First-principles data

r2SCAN run on Au1 Ni1 Pt1 Ta1 (I-4m2), in the unit cell of TaIrPtNi finished: net spin moment = 0.00 μB/atom
r2SCAN run on As1 Bi4 Ga3 In2 (R3m), in the unit cell of In₂Al₃AsBi₄ finished: calculated band gap = 0.00 eV
TPSS run on C1 N1 Ru2 W2 (I-4m2) finished: DOS within ~0.2 eV of EF = 0.873 states/eV per atom
PBEsol run on hexagonal Ga₂S₃, (11-20) in-plane biaxial strain of +1% (remark: without LO-TO splitting) finished: highest phonon wavenumber at q = 0 (without LO–TO splitting) = 393 cm^-1; vs measured: unstrained Ga2S3 (Cc): highest zone-centre phonon = 411 cm⁻¹ (powder, infrared spectroscopy)
r2SCAN run on Ge2 H3 Na1 O5 (P1) (remark: without LO-TO splitting) finished: highest phonon wavenumber at q = 0 (without LO–TO splitting) = 3708 cm^-1
HSE06 run on La1 Lu1 Pt2 (Amm2) finished: E_f = -1.32 eV/atom
r2SCAN run on K2 O8 Pb1 Se2 (R-3m) finished: mean atomic volume = 15.3 Å³/atom
rVV10 run on N6 Zn1 (P2₁/c), uniaxial [010] strain of +1.5% finished: lowest optical phonon frequency at Γ (imaginary shown as negative) = 29.37 cm^-1
r2SCAN run on Ag1 Ni1 Y2 (Amm2), in the unit cell of Y₂PtAg (remark: without LO-TO splitting) finished: highest phonon wavenumber at q = 0 (without LO–TO splitting) = 171 cm^-1
r2SCAN run on Sn8S3Se4Te (R3m), on the lattice of Ge8S3Se4Te finished: DOS within ~0.4 eV of EF = 0.175 states/eV per atom
SG4 run on MgCd2HgTe4 (P-42m), at 2 GPa (remark: without LO-TO splitting) finished: highest phonon wavenumber at q = 0 (without LO–TO splitting) = 268 cm^-1
r2SCAN run on In3AlN4 (P-43m), -1% biaxial strain in the (001) plane finished: ρ_calc = 6.322 g/cc, mean distance to the closest neighbouring atom = 2.003 Å, shortest bond length from Al to its first coordination sphere = 1.911 Å, longest center-to-vertex distance in the Al coordination polyhedron = 1.911 Å, perpendicular strain ε⊥ along the (001) normal = 1.228 %